Calculated properties

the ordered GaP0.6As0.4 (11-20) surface (R3m, #160) (7.9 Å slab) was studied in PBE, where its calculated bandgap energy equals 1.2 eV. When bulk GaP0.6As0.4 (alloy, F-43m) is measured, the band gap is 2.1 eV (300 K).
Within MACE-MPA-0 (machine-learned potential), As1 Mn1 Sb1 Ti1 (P3m1, #156) is found to have a softest optical mode frequency at q = 0 (negative if unstable) of 132.1 cm^-1.
Within WC, Bi incorporated on the Sn sublattice (next to 3 Ge and 1 Sn) in Ge2 Si1 Sn3 (P3m1, #156) (site fraction 1/12) is found to have a density of states N(E) averaged over approximately EF ± 0.4 eV of 0.139 states/eV per atom.
FeAlF5 (Immm) was studied in PBEsol, where its lattice constant a equals 3.573 Å, its unit cell dimension b equals 6.195 Å, its unit cell dimension c equals 7.445 Å, its density equals 3.583 g cm⁻³, its average nearest-neighbour interatomic distance equals 1.822 Å and its shortest interatomic contact equals 1.787 Å. In the lab, FeAlF5 (Immm) shows a = 3.557, b = 6.203, c = 7.429 Å (diffraction, on the paper's own axes).
Lu1 O8 Sc1 Ta2 (Cm, #8) was studied in LDA (remark: doubtful: it includes the strain energy of another functional's geometry), where its ΔHf equals -3.5 eV per atom.
Within r2SCAN+rVV10, a sheet of Ga1 In1 Se3 (R3m, #160) (1 monolayer) (remark: doubtful) is found to have an E_vac − E_CBM of 5.7 eV.
Within r2SCAN, Si2SnGe (P-4m2) is found to have a Debye temperature (elastic) of 392.4 K.
the Cu2 Mn1 (0001) surface (P-3m1, #164) (18.7 Å slab) was studied in r2SCAN (remark: doubtful: it includes the strain energy of another functional's geometry), where its E_surf equals 1.8 J/m².
Within PBE, O incorporated on the N sublattice (next to 3 In and 1 Sc) in Al1 Ga2 In2 N6 Sc1 (Cm, #8) (site fraction 1/18) is found to have a calculated widest gap in the density of states around EF of 1.073 eV and a calculated ε(lowest unoccupied) − ε(highest occupied) of 0.000 eV.
Within MACE-MPA-0 (machine-learned potential), Ge2 Hf1 O8 Zr1 (I-4m2, #119) is found to have a G_Hill of 76.72 GPa, a modulus of elasticity (Hill average) of 203.3 GPa, a single-crystal elastic constant C11 of 329.7 GPa, a single-crystal elastic constant C12 of 75.79 GPa, a single-crystal elastic constant C13 of 137.7 GPa and a single-crystal elastic constant C33 of 415.1 GPa.
Within Stillinger-Weber (force field), Hg1 Se1 Te1 Zn1 (R3m, #160) (remark: without LO-TO splitting) is found to have a top zone-centre optical mode of 306 cm^-1.
Within PBEsol+D3, Ag incorporated on the Si sublattice in rutile-type silicon dioxide (site fraction 1/8) (remark: doubtful) is found to have a total spin magnetic moment of the cell of 0.500 Bohr magnetons and a largest on-site spin moment of 0.187 Bohr magnetons.
Within r2SCAN, Sb substituting for Sn (site 1 of 3) in Sn5Ge11 (Pmm2) (1 in 10) is found to have a lattice constant a of 4.234 Å, a unit cell dimension b of 16.91 Å, a unit cell dimension c of 5.978 Å, an average distance from the dopant site to its 4 nearest neighbors of 2.695 Å and a per-atom volume change ΔV/V0 of 0.974 %.
Within r2SCAN+D3(BJ), the (100) surface of In2S2Se (C2) (9.9 Å film) is found to have an ionisation energy of 6.2 eV.
the C1 Mo1 Ti1 (11-20) surface (P3m1, #156) (4.5 Å slab) was studied in LDA (remark: doubtful: it includes the strain energy of another functional's geometry), where its E_surf equals 3.4 J/m².
Within LDA, the (110) surface of Nb (Im-3m) (14.0 Å film) is found to have a workfunction of 4.7 eV. In the lab, it shows a work function of 4.63 eV ((110) face).